Relaxed structures from a DFT study of Re on Y's site in YF3 (Pnma)

They can include metastable forms and reference structures, such as a clean host or a free molecule. Learned potentials proposed many of the starting structures, and made any amorphous part.

A periodic cell (F72ReY23, charge +2), relaxed in HSE06 with forces of up to 0.13 eV/Å left:
96
Lattice="6.3732 -6.8609 4.3766 -6.3732 -6.8609 -4.3766 6.3732 0 -8.7532" pbc="T T T"
F 1.831 -6.289 -11.617
Y 2.308 -8.637 -10.665
F 1.056 -7.309 -9.321
F 2.971 -5.145 -9.206
Y 5.501 -8.511 -9.027
Y 5.501 -1.779 -9.026
F 3.357 -8.59 -8.354
Y 0.812 -5.145 -8.438
F 5.312 -6.41 -8.274
F 5.312 -3.879 -8.274
F 5.741 -13.164 -8.151
F 5.74 -10.847 -8.151
F -1.066 -6.475 -8.153
F 8.204 -10.862 -7.24
F 2.132 -10.731 -7.074
F 2.149 -6.428 -7.091
F 8.529 -6.406 -7.082
F 2.149 -3.862 -7.091
F 8.529 -3.884 -7.082
F 0.141 -8.569 -6.959
F 6.539 -8.551 -7.025
F 6.538 -1.739 -7.024
Y 4.051 -12.006 -6.805
Y 4.032 -5.144 -6.792
Y 2.336 -8.567 -6.302
Y 8.681 -8.514 -6.288
Y 2.336 -1.723 -6.302
F 6.244 -5.145 -6.205
F 4.269 -9.84 -6.106
F -0.174 -5.145 -6.149
F 4.268 -0.449 -6.106
F -2.191 -7.268 -5.977
F 4.251 -7.292 -6.042
F 4.251 -2.998 -6.043
F 6.008 -12.006 -5.876
F -5.196 -6.946 -4.986
F 1.026 -9.833 -4.918
F 7.429 -9.842 -4.945
F 1.017 -7.298 -4.878
F 7.419 -7.275 -4.911
F 1.017 -2.991 -4.877
F 7.419 -3.015 -4.91
F 3.09 -12.006 -4.793
F -3.499 -5.145 -4.72
F 3.025 -5.145 -4.75
F 9.536 -5.145 -4.694
Y -0.856 -8.573 -4.622
Y 5.534 -8.576 -4.642
Y 5.535 -1.714 -4.642
Y 0.883 -12.006 -4.231
Y 0.823 -5.145 -4.115
Y 7.213 -5.145 -4.089
F 3.335 -8.571 -4.008
F 9.73 -8.561 -3.977
F 3.336 -1.719 -4.008
F -3.063 -8.546 -3.934
F -0.989 -10.743 -3.754
F 5.307 -10.675 -3.776
F -1.088 -6.419 -3.801
F 5.319 -6.424 -3.842
F -1.088 -3.87 -3.801
F 5.319 -3.866 -3.843
F 2.148 -13.284 -2.809
F 2.148 -10.728 -2.808
F 2.12 -6.428 -2.704
F 8.505 -6.42 -2.698
F 2.12 -3.862 -2.703
F 6.514 -8.581 -2.583
Y 4.021 -12.006 -2.518
F 0.116 -8.607 -2.477
Y 4.011 -5.145 -2.471
F 0.116 -1.683 -2.477
Y -2.339 -5.144 -2.401
Y 2.373 -8.572 -1.988
Y 2.374 -1.718 -1.989
F -0.165 -5.145 -1.766
F 6.205 -5.145 -1.814
F -2.279 -7.272 -1.676
F -2.279 -3.017 -1.676
F -2.121 -9.885 -1.569
F 4.182 -9.882 -1.601
F 4.226 -7.302 -1.622
F 4.226 -2.987 -1.622
F -0.14 -12.006 -1.544
F 1.177 -10.205 -0.609
F 1.074 -7.39 -0.502
F 7.399 -7.318 -0.541
F 1.074 -2.898 -0.501
F 3.046 -5.145 -0.379
Y 5.517 -8.578 -0.245
Re 0.939 -12.006 0.125
Y 0.856 -5.145 0.269
F 3.309 -8.605 0.441
F 5.384 -6.408 0.622
Y 4.023 -5.145 1.928
F 4.252 -7.266 2.807

A periodic cell (F72ReY23, charge +1, net moment 3 μB), relaxed in HSE06 with forces of up to 0.15 eV/Å left:
96
Lattice="6.3732 -6.8609 4.3766 -6.3732 -6.8609 -4.3766 6.3732 0 -8.7532" pbc="T T T"
F 2.303 -6.495 -11.388
Y 2.354 -8.565 -10.656
F 1.066 -7.324 -9.242
F 3.05 -5.158 -9.096
Y 5.537 -8.516 -9.006
Y 5.474 -1.67 -8.965
Y 0.835 -5.17 -8.485
F 3.372 -8.58 -8.356
F 5.635 -10.968 -8.294
F -1.046 -6.465 -8.168
F 5.345 -6.399 -8.216
F 5.308 -3.847 -8.245
F 8.334 -10.975 -7.281
F 2.154 -10.748 -7.075
F 2.14 -6.433 -7.067
F 8.485 -6.399 -7.106
F 2.107 -3.871 -7.08
F 8.526 -3.844 -7.099
F 6.542 -8.592 -7.006
F 0.142 -8.586 -6.933
F 6.507 -1.712 -6.922
Y 4.063 -12.073 -6.823
Y 4.015 -5.136 -6.808
Y 2.354 -8.585 -6.315
Y 8.701 -8.532 -6.29
Y 2.313 -1.735 -6.297
F -0.184 -5.14 -6.155
F 6.228 -5.115 -6.183
F 4.298 -9.862 -6.132
F 6.085 -12.081 -5.986
F -2.165 -7.265 -5.999
F 4.25 -7.297 -6.038
F 4.217 -2.998 -6.036
F 4.165 -0.468 -5.954
F 7.437 -9.887 -4.989
F 1.058 -9.852 -4.913
F 1.046 -7.298 -4.885
F 7.404 -7.292 -4.93
F -3.488 -5.192 -4.89
F 0.997 -2.985 -4.871
F 7.437 -2.999 -4.89
F 9.405 -5.122 -4.79
F 3.073 -11.997 -4.745
Y 5.545 -8.588 -4.663
F -5.369 -6.905 -4.698
F 3.023 -5.117 -4.748
Y -0.833 -8.568 -4.637
Y 5.537 -1.725 -4.643
Y 0.864 -12.009 -4.202
Y 0.814 -5.133 -4.114
Y 7.217 -5.138 -4.106
F -3.025 -8.586 -3.975
F 3.349 -8.602 -4.021
F 9.652 -8.595 -3.994
F 3.328 -1.755 -3.931
F -1.003 -10.736 -3.787
F 5.331 -10.703 -3.828
F 11.484 -6.538 -3.813
F -1.066 -6.416 -3.816
F 5.316 -6.426 -3.844
F -1.108 -3.875 -3.802
F 5.323 -3.865 -3.849
F 2.11 -13.295 -2.738
F 2.107 -10.726 -2.722
F 2.148 -6.409 -2.733
F 8.492 -6.434 -2.714
F 2.107 -3.849 -2.676
F 0.175 -8.602 -2.553
F 6.51 -8.589 -2.601
Y 4.035 -12.005 -2.549
Y 4.018 -5.122 -2.474
F 0.134 -1.638 -2.473
Y -2.322 -5.2 -2.346
Y 2.383 -8.522 -1.997
Y 2.365 -1.7 -1.909
F -0.123 -5.124 -1.771
F 6.212 -5.135 -1.81
F -0.043 -12.014 -1.724
F -2.276 -3.023 -1.666
F -2.092 -9.896 -1.58
F 4.197 -9.865 -1.634
F -2.044 -7.331 -1.623
F 4.239 -7.283 -1.626
F 4.241 -2.993 -1.636
F 1.126 -9.854 -0.51
F 1.061 -7.3 -0.546
F 7.392 -7.312 -0.538
F 1.047 -2.848 -0.467
F 3.044 -5.126 -0.379
Y 5.502 -8.58 -0.214
Re 1.003 -11.772 -0.089
Y 0.839 -5.095 0.275
F 3.3 -8.596 0.415
F 5.355 -6.399 0.582
Y 3.983 -5.135 1.902
F 4.203 -7.291 2.691

A periodic cell (F72ReY23, net moment 4 μB), relaxed in HSE06 with forces of up to 0.11 eV/Å left:
96
Lattice="6.3732 -6.8609 4.3766 -6.3732 -6.8609 -4.3766 6.3732 0 -8.7532" pbc="T T T"
F 2.189 -6.419 -11.482
Y 2.328 -8.535 -10.705
F 1.048 -7.295 -9.288
F 3.053 -5.14 -9.111
Y 5.481 -8.61 -9
Y 5.483 -1.671 -9
Y 0.843 -5.14 -8.512
F 3.312 -8.556 -8.363
F 5.242 -10.671 -8.241
F -1.033 -6.447 -8.173
F 5.314 -6.426 -8.216
F 5.314 -3.855 -8.215
F 2.149 -10.729 -7.111
F 8.566 -10.719 -7.1
F 2.121 -6.421 -7.087
F 8.457 -6.431 -7.144
F 2.122 -3.86 -7.087
F 8.457 -3.85 -7.144
F 6.502 -8.578 -6.962
F 6.502 -1.703 -6.964
Y 4.104 -12.001 -6.884
F 0.136 -8.583 -6.947
Y 4.008 -5.142 -6.829
Y 2.343 -8.573 -6.318
Y 8.701 -8.606 -6.327
Y 2.342 -1.707 -6.317
F 6.206 -5.141 -6.176
F -0.17 -5.141 -6.139
F 6.092 -12 -5.996
F 4.213 -9.831 -6.004
F -2.159 -7.28 -6.019
F 4.217 -7.286 -6.024
F 4.217 -2.996 -6.023
F 4.215 -0.451 -6.008
F 1.064 -9.853 -4.919
F 7.421 -9.845 -4.909
F 1.048 -7.304 -4.897
F 7.418 -7.297 -4.925
F -5.289 -7.139 -4.871
F 9.357 -5.141 -4.851
F 1.049 -2.977 -4.897
F 7.418 -2.983 -4.926
F 3.07 -12.003 -4.746
Y 5.536 -8.57 -4.655
F -3.192 -5.14 -4.71
F 3.031 -5.142 -4.748
Y 5.537 -1.711 -4.655
Y -0.836 -8.571 -4.633
Y 0.87 -12.002 -4.221
Y 0.824 -5.141 -4.106
Y 7.223 -5.14 -4.13
F -3.053 -8.577 -4.018
F 3.339 -8.569 -3.95
F 9.686 -8.585 -3.987
F 3.339 -1.711 -3.953
F 11.622 -6.467 -3.865
F 5.323 -6.421 -3.852
F 5.323 -3.86 -3.852
F -1.014 -10.74 -3.843
F 5.34 -10.695 -3.796
F -1.029 -6.441 -3.808
F -1.028 -3.841 -3.809
F 2.1 -13.251 -2.692
F 2.101 -10.75 -2.693
F 2.128 -6.422 -2.706
F 8.522 -6.413 -2.734
F 2.129 -3.859 -2.708
F 0.168 -8.645 -2.558
F 6.509 -8.558 -2.57
F 0.168 -1.637 -2.561
Y 4.057 -12.002 -2.514
Y 4.019 -5.141 -2.487
Y -2.367 -5.14 -2.417
Y 2.366 -8.554 -1.931
Y 2.365 -1.728 -1.932
F -0.137 -5.141 -1.784
F 6.225 -5.141 -1.829
F -0.298 -12.001 -1.712
F -2.188 -9.849 -1.705
F 4.243 -7.278 -1.65
F 4.243 -3.003 -1.651
F 4.215 -9.863 -1.642
F -2.125 -7.308 -1.643
F -2.121 -2.971 -1.642
F 1.083 -10.009 -0.493
F 1.02 -7.372 -0.534
F 7.438 -7.288 -0.542
F 1.02 -2.912 -0.536
F 3.024 -5.141 -0.403
Re 1.085 -12.004 -0.286
Y 5.538 -8.571 -0.258
Y 0.798 -5.141 0.252
F 3.321 -8.565 0.358
F 5.359 -6.402 0.534
Y 3.935 -5.141 1.86
F 4.186 -7.292 2.673

A periodic cell (F72ReY23, charge -1, net moment 5 μB), relaxed in HSE06:
96
Lattice="6.3732 -6.8609 4.3766 -6.3732 -6.8609 -4.3766 6.3732 0 -8.7532" pbc="T T T"
F 2.189 -6.46 -11.445
Y 2.346 -8.56 -10.676
F 1.039 -7.298 -9.27
F 3.038 -5.145 -9.123
Y 5.526 -8.595 -9.007
Y 5.527 -1.697 -9.006
Y 0.827 -5.144 -8.472
F 3.315 -8.563 -8.355
F 5.219 -10.676 -8.215
F -1.048 -6.446 -8.16
F 5.317 -6.428 -8.198
F 5.316 -3.863 -8.198
F 2.147 -10.725 -7.104
F 8.565 -10.69 -7.062
F 2.135 -6.428 -7.087
F 8.49 -6.433 -7.113
F 2.136 -3.862 -7.087
F 8.489 -3.857 -7.113
F 0.151 -8.593 -6.945
F 6.504 -8.565 -6.932
F 6.504 -1.725 -6.932
Y 4.052 -12.004 -6.832
Y 4.017 -5.145 -6.835
Y 2.35 -8.584 -6.29
Y 8.718 -8.591 -6.298
Y 2.348 -1.707 -6.291
F 6.211 -5.145 -6.157
F -0.134 -5.145 -6.149
F 6.099 -12.006 -6.004
F 4.219 -9.843 -5.993
F -2.135 -7.313 -6.014
F 4.226 -7.292 -6.017
F 4.225 -2.997 -6.018
F 4.218 -0.446 -5.992
F 1.056 -9.866 -4.901
F 7.411 -9.852 -4.891
F 1.065 -7.303 -4.914
F 7.418 -7.296 -4.904
F 1.066 -2.987 -4.914
F 7.418 -2.993 -4.904
F 3.026 -12.006 -4.756
F 3.043 -5.145 -4.765
F 9.362 -5.145 -4.82
F -3.088 -5.142 -4.713
Y -0.833 -8.579 -4.643
Y 5.534 -8.578 -4.636
Y 5.535 -1.712 -4.636
Y 0.827 -12.004 -4.075
Y 0.843 -5.145 -4.097
Y 7.216 -5.144 -4.104
F -3.033 -8.594 -3.987
F 3.333 -8.569 -3.967
F 9.688 -8.589 -3.981
F 3.334 -1.72 -3.966
F -1.083 -10.719 -3.897
F 5.325 -10.705 -3.784
F 11.591 -6.477 -3.837
F -0.994 -6.449 -3.814
F 5.324 -6.424 -3.838
F 5.324 -3.866 -3.838
F -0.992 -3.841 -3.814
F 2.148 -13.285 -2.692
F 2.148 -10.726 -2.693
F 2.142 -6.421 -2.721
F 8.521 -6.426 -2.728
F 2.142 -3.869 -2.722
F 0.161 -8.594 -2.603
F 6.524 -8.558 -2.569
F 0.162 -1.695 -2.607
Y -2.361 -5.144 -2.482
Y 4.03 -12.004 -2.423
Y 4.031 -5.145 -2.448
F -0.198 -12.004 -1.943
Y 2.342 -8.574 -1.903
Y 2.34 -1.718 -1.903
F -0.153 -5.146 -1.783
F 6.232 -5.145 -1.797
F -2.154 -9.849 -1.679
F 4.232 -7.293 -1.668
F 4.232 -2.996 -1.669
F 4.239 -9.837 -1.638
F -2.114 -7.305 -1.64
F -2.11 -2.983 -1.641
F 1.039 -9.777 -0.522
F 1.027 -7.271 -0.548
F 7.43 -7.283 -0.524
F 1.026 -3.02 -0.55
F 1.039 -0.515 -0.523
F 3.021 -5.145 -0.4
Y 5.54 -8.573 -0.269
Re 0.868 -12.005 0.202
Y 0.818 -5.145 0.268
F 3.34 -8.557 0.39
F 5.291 -6.432 0.482
Y 4.005 -5.143 1.899
F 4.219 -7.3 2.699

A periodic cell (F72ReY23, charge -2), relaxed in HSE06 with forces of up to 0.21 eV/Å left:
96
Lattice="6.3732 -6.8609 4.3766 -6.3732 -6.8609 -4.3766 6.3732 0 -8.7532" pbc="T T T"
F 2.225 -6.511 -11.385
Y 2.372 -8.556 -10.677
F 1.017 -7.312 -9.302
F 3.079 -5.145 -9.134
Y 5.581 -8.503 -9.04
Y 5.58 -1.787 -9.04
Re 6.299 -12.006 -8.739
Y 0.86 -5.145 -8.633
F 3.3 -8.506 -8.384
F -1.001 -6.413 -8.228
F 5.378 -6.408 -8.198
F 5.378 -3.882 -8.198
F 5.165 -10.39 -8.033
F 2.105 -10.71 -7.104
F 2.11 -6.411 -7.149
F 8.604 -6.415 -7.08
F 2.11 -3.878 -7.149
F 8.604 -3.875 -7.08
F 8.598 -10.64 -7.009
F 0.145 -8.602 -6.977
Y 4.005 -12.007 -6.928
F 6.533 -8.485 -6.926
Y 4.008 -5.145 -6.886
F 6.533 -1.805 -6.926
F 6.163 -12.005 -6.318
Y 2.333 -8.559 -6.338
Y 8.746 -8.594 -6.3
Y 2.334 -1.73 -6.337
F -0.132 -5.145 -6.125
F 6.211 -5.145 -6.147
F -2.06 -7.324 -6.036
F 4.205 -7.277 -6.049
F 4.205 -3.013 -6.049
F 4.141 -9.826 -5.924
F 4.141 -0.464 -5.924
F 1.068 -9.852 -4.921
F 7.39 -9.839 -4.925
F 1.071 -7.308 -4.948
F 7.415 -7.285 -4.893
F -5.435 -7.184 -4.922
F 1.071 -2.982 -4.948
F 7.414 -3.005 -4.893
F 3.042 -12.005 -4.825
F -2.995 -5.145 -4.76
F 3.025 -5.145 -4.806
Y 5.521 -8.565 -4.658
F 9.314 -5.145 -4.718
Y 5.521 -1.724 -4.658
Y -0.815 -8.594 -4.625
Y 0.897 -12.006 -4.15
Y 0.843 -5.145 -4.079
Y 7.165 -5.145 -4.096
F 9.673 -8.645 -4.007
F -3.021 -8.546 -4.006
F 5.372 -10.737 -3.852
F 3.366 -8.526 -3.916
F 3.365 -1.764 -3.916
F -1.036 -10.718 -3.845
F -0.962 -6.469 -3.812
F 5.293 -6.427 -3.849
F 5.294 -3.863 -3.849
F -0.962 -3.821 -3.812
F 11.539 -6.761 -3.657
F 2.245 -13.307 -2.767
F 2.245 -10.705 -2.767
F 2.148 -6.452 -2.746
F 8.478 -6.441 -2.727
F 2.148 -3.837 -2.746
F 0.218 -8.58 -2.59
F 6.519 -8.549 -2.601
Y -2.438 -5.145 -2.582
F 0.218 -1.71 -2.59
Y 3.994 -5.145 -2.455
Y 4.082 -12.006 -2.419
F 0.1 -12.006 -2.061
Y 2.378 -8.634 -1.872
Y 2.378 -1.655 -1.872
F -0.094 -5.145 -1.77
F 6.218 -5.145 -1.818
F 4.313 -9.827 -1.659
F -2.057 -7.284 -1.655
F -2.057 -3.006 -1.655
F -2.092 -9.794 -1.639
F 4.243 -7.288 -1.635
F 4.242 -3.002 -1.635
F 0.938 -9.967 -0.546
F 1.119 -7.324 -0.504
F 7.441 -7.299 -0.545
F 2.969 -5.145 -0.523
F 1.12 -2.966 -0.504
Y 5.558 -8.556 -0.248
Y 0.923 -5.145 0.297
F 3.352 -8.604 0.37
F 5.337 -6.432 0.532
Y 4.231 -5.145 2.187
F 4.281 -7.356 2.737

A periodic cell (F72ReY23, charge -3, net moment 1 μB), relaxed in HSE06 with forces of up to 0.38 eV/Å left:
96
Lattice="6.3732 -6.8609 4.3766 -6.3732 -6.8609 -4.3766 6.3732 0 -8.7532" pbc="T T T"
F 2.137 -6.435 -11.439
Y 2.247 -8.488 -10.812
F 1.043 -7.324 -9.261
Y 5.489 -8.591 -9.085
F 3.016 -5.117 -9.124
Y 5.582 -1.76 -9.086
Y 0.824 -5.146 -8.496
F 3.37 -8.564 -8.264
F 5.305 -6.401 -8.219
F 5.346 -3.872 -8.193
F -1.027 -6.481 -8.127
F 5.51 -10.279 -7.592
F 2.154 -10.708 -7.123
F 2.122 -6.421 -7.104
F 8.558 -6.407 -7.097
F 8.476 -3.856 -7.148
F 2.123 -3.847 -7.113
Y 4.134 -11.988 -6.974
F 8.567 -10.587 -7.043
F 0.151 -8.632 -6.961
F 6.565 -8.296 -6.866
Y 4.009 -5.15 -6.873
F 6.426 -1.754 -6.938
Y 2.341 -8.576 -6.296
Y 8.725 -8.551 -6.301
Y 2.357 -1.704 -6.326
F -0.133 -5.157 -6.129
F 6.183 -5.166 -6.128
F -2.076 -7.368 -6.023
F 4.202 -7.274 -6.005
F 4.208 -3.019 -6.035
F 4.219 -0.463 -6.02
F 6.027 -12.113 -5.911
F 4.09 -9.831 -5.81
F 1.051 -2.987 -4.95
F 1.067 -9.876 -4.914
F 7.374 -9.837 -4.914
F 1.044 -7.311 -4.932
F 7.398 -2.989 -4.928
F 3.051 -12.019 -4.765
F 7.45 -7.282 -4.807
F -3.033 -5.157 -4.768
F 3.013 -5.162 -4.793
F 9.258 -5.171 -4.777
Y 5.53 -8.557 -4.653
Y 5.527 -1.714 -4.659
Y -0.816 -8.603 -4.64
Y 0.902 -12.057 -4.146
Y 0.804 -5.146 -4.071
Y 7.185 -5.133 -4.076
F -3.005 -8.603 -4.034
F 9.702 -8.6 -4.001
F 3.359 -1.76 -3.988
F 3.323 -8.51 -3.903
F 11.626 -6.574 -3.921
F -0.973 -10.724 -3.766
F -1.006 -6.476 -3.825
F 5.305 -6.425 -3.846
F 5.292 -3.859 -3.849
F -1.006 -3.821 -3.838
F 5.356 -10.699 -3.748
F 2.287 -13.373 -2.786
F 2.164 -3.852 -2.79
F 2.143 -10.74 -2.715
F 2.109 -6.445 -2.749
F 8.523 -6.41 -2.688
F 0.154 -8.58 -2.599
F 6.513 -8.538 -2.578
Y -2.496 -5.129 -2.582
F 0.191 -1.717 -2.644
Y 3.994 -5.17 -2.475
Y 4.034 -12.022 -2.424
F 0.111 -12.485 -2.093
Y 2.341 -8.603 -1.888
Y 2.378 -1.732 -1.9
F -0.15 -5.161 -1.828
F 6.233 -5.137 -1.832
F -2.335 -9.682 -1.716
F 4.215 -7.307 -1.702
F -2.08 -3.003 -1.662
F 4.241 -9.834 -1.649
F -2.167 -7.246 -1.646
F 4.263 -3.059 -1.629
F 2.936 -5.161 -0.56
F 1.048 -3.112 -0.609
F 0.993 -9.836 -0.539
F 1.032 -7.31 -0.549
F 7.443 -7.314 -0.545
F 1.11 -0.682 -0.499
Re -0.216 -11.594 -0.251
Y 5.53 -8.552 -0.282
F 3.329 -8.557 0.35
Y 0.866 -5.187 0.276
F 5.273 -6.415 0.375
Y 4.205 -5.067 2.159
F 4.271 -7.344 2.667

A periodic cell (F72ReY23, charge -4), relaxed in HSE06 with forces of up to 0.13 eV/Å left:
96
Lattice="6.3732 -6.8609 4.3766 -6.3732 -6.8609 -4.3766 6.3732 0 -8.7532" pbc="T T T"
F 2.111 -6.393 -11.452
Y 2.203 -8.465 -10.877
F 1.07 -7.341 -9.248
Y 5.451 -8.772 -9.071
F 3.012 -5.104 -9.125
Y 5.576 -1.752 -9.106
Y 0.831 -5.145 -8.49
F 3.384 -8.617 -8.231
F 5.277 -6.367 -8.213
F 5.346 -3.85 -8.178
F -1.009 -6.495 -8.096
F 5.823 -10.279 -7.377
F 8.386 -3.817 -7.186
Y 4.243 -11.887 -7.067
F 2.149 -10.692 -7.133
F 8.608 -10.57 -7.051
F 2.122 -6.421 -7.106
F 8.526 -6.418 -7.119
F 2.124 -3.836 -7.113
F 0.145 -8.642 -6.951
Y 4.015 -5.144 -6.872
F 6.38 -1.722 -6.938
F 6.551 -8.177 -6.785
Y 2.337 -8.584 -6.292
Y 8.716 -8.528 -6.313
Y 2.369 -1.67 -6.343
F 6.16 -5.173 -6.094
F -0.134 -5.142 -6.131
F -2.069 -7.371 -6.027
F 4.175 -7.268 -5.987
F 4.196 -3.018 -6.02
F 4.223 -0.468 -6.019
F 6.04 -12.217 -5.865
F 4.095 -9.828 -5.838
F 1.059 -2.979 -4.956
F 1.076 -9.881 -4.914
F 7.386 -9.839 -4.92
F 1.04 -7.304 -4.943
F 7.379 -2.981 -4.942
F -3.018 -5.165 -4.77
F 3.004 -5.165 -4.794
F 9.19 -5.201 -4.828
F 3.052 -12.004 -4.667
Y 5.543 -8.553 -4.677
F 7.474 -7.294 -4.737
Y 5.523 -1.704 -4.666
Y -0.813 -8.611 -4.647
Y 0.895 -12.069 -4.118
F -3.006 -8.598 -4.07
Y 0.799 -5.14 -4.078
Y 7.191 -5.128 -4.053
F 9.716 -8.6 -4.006
F 11.623 -6.55 -3.984
F 3.365 -1.752 -3.974
F 3.318 -8.531 -3.913
F -0.965 -10.729 -3.796
F 5.364 -10.693 -3.761
F -1.002 -6.484 -3.826
F 5.3 -6.431 -3.844
F 5.282 -3.855 -3.84
F -1.001 -3.816 -3.841
F 2.101 -6.449 -2.763
F 2.167 -3.852 -2.808
F 2.277 -13.39 -2.749
F 2.115 -10.745 -2.682
F 8.546 -6.379 -2.664
F 0.167 -8.597 -2.632
F 6.503 -8.533 -2.569
Y -2.485 -5.139 -2.571
F 0.195 -1.7 -2.65
Y 3.992 -5.174 -2.472
Y 4.021 -12.019 -2.445
F 0.09 -12.578 -2.089
Y 2.324 -8.602 -1.887
Y 2.379 -1.743 -1.896
F -2.395 -9.647 -1.805
F -0.158 -5.171 -1.846
F 6.232 -5.139 -1.831
F 4.236 -9.838 -1.658
F 4.205 -7.315 -1.722
F -2.059 -3.01 -1.663
F -2.208 -7.253 -1.641
F 4.259 -3.069 -1.631
F 1.015 -3.132 -0.66
F 0.996 -7.338 -0.556
F 2.9 -5.171 -0.591
F 1.043 -9.844 -0.534
F 7.459 -7.315 -0.542
F 1.133 -0.72 -0.44
Re -0.231 -11.539 -0.26
Y 5.531 -8.55 -0.296
F 3.335 -8.547 0.338
F 5.281 -6.426 0.331
Y 0.844 -5.215 0.277
Y 4.267 -5.006 2.224
F 4.255 -7.353 2.646

A periodic cell (F72ReY23, charge +2, net moment 2 μB), relaxed in HSE06 with forces of up to 0.18 eV/Å left:
96
Lattice="6.3732 -6.8609 4.3766 -6.3732 -6.8609 -4.3766 6.3732 0 -8.7532" pbc="T T T"
F 1.841 -6.271 -11.643
Y 2.321 -8.656 -10.643
F 1.076 -7.304 -9.329
F 2.975 -5.145 -9.205
Y 5.507 -8.576 -8.99
Y 5.506 -1.712 -8.988
Y 0.823 -5.145 -8.452
F 3.345 -8.608 -8.363
F 5.302 -6.415 -8.283
F 5.301 -3.875 -8.282
F 5.522 -13.209 -8.182
F 5.534 -10.814 -8.182
F -1.043 -6.468 -8.181
F 8.22 -10.874 -7.268
F 2.135 -10.737 -7.072
F 2.152 -6.427 -7.096
F 8.518 -6.407 -7.089
F 2.151 -3.863 -7.096
F 8.519 -3.882 -7.089
F 0.141 -8.57 -6.962
F 6.542 -8.555 -6.993
F 6.542 -1.736 -6.991
Y 4.079 -12.008 -6.848
Y 4.034 -5.144 -6.794
Y 2.337 -8.573 -6.304
Y 8.694 -8.494 -6.266
Y 2.337 -1.718 -6.304
F -0.175 -5.145 -6.162
F 6.241 -5.145 -6.21
F 4.25 -9.837 -6.07
F 4.248 -0.455 -6.067
F -2.184 -7.262 -5.985
F 4.248 -7.293 -6.046
F 4.248 -2.998 -6.045
F 6.084 -12.007 -5.948
F 7.449 -9.847 -4.953
F 1.033 -9.831 -4.918
F 1.017 -7.296 -4.886
F 7.413 -7.271 -4.902
F -5.289 -7.024 -4.93
F 1.016 -2.994 -4.886
F 7.413 -3.019 -4.901
F 3.112 -12.006 -4.776
F -3.494 -5.148 -4.802
F 3.028 -5.145 -4.756
F 9.456 -5.145 -4.753
Y -0.854 -8.57 -4.615
Y 5.534 -8.573 -4.647
Y 5.534 -1.718 -4.646
Y 0.907 -12.006 -4.262
Y 0.84 -5.145 -4.139
Y 7.21 -5.145 -4.084
F 3.338 -8.566 -3.989
F 9.716 -8.543 -3.987
F 3.338 -1.725 -3.987
F -3.069 -8.532 -3.932
F 5.33 -10.683 -3.805
F -1.082 -6.411 -3.792
F 5.31 -6.425 -3.84
F -1.082 -3.879 -3.792
F 5.31 -3.865 -3.84
F -0.959 -10.755 -3.733
F 2.133 -13.281 -2.777
F 2.134 -10.73 -2.777
F 2.126 -6.426 -2.708
F 8.507 -6.415 -2.696
F 2.125 -3.863 -2.707
Y 4.04 -12.006 -2.57
F 6.514 -8.581 -2.586
F 0.122 -8.598 -2.493
Y 4.01 -5.144 -2.469
F 0.122 -1.691 -2.492
Y -2.237 -5.144 -2.316
Y 2.369 -8.562 -1.974
Y 2.369 -1.727 -1.973
F -0.112 -5.145 -1.764
F 6.203 -5.145 -1.818
F -2.274 -7.284 -1.668
F -2.273 -3.005 -1.668
F -2.122 -9.894 -1.606
F 4.189 -9.889 -1.608
F 4.228 -7.294 -1.599
F 4.227 -2.995 -1.598
F 0.032 -12.004 -1.516
F 1.087 -10.121 -0.556
F 1.061 -7.389 -0.496
F 7.406 -7.32 -0.541
F 1.061 -2.899 -0.495
F 3.054 -5.145 -0.361
Y 5.519 -8.58 -0.237
Re 1.032 -12.001 0.113
Y 0.844 -5.144 0.287
F 3.305 -8.617 0.444
F 5.415 -6.395 0.643
Y 4.002 -5.145 1.908
F 4.25 -7.257 2.768
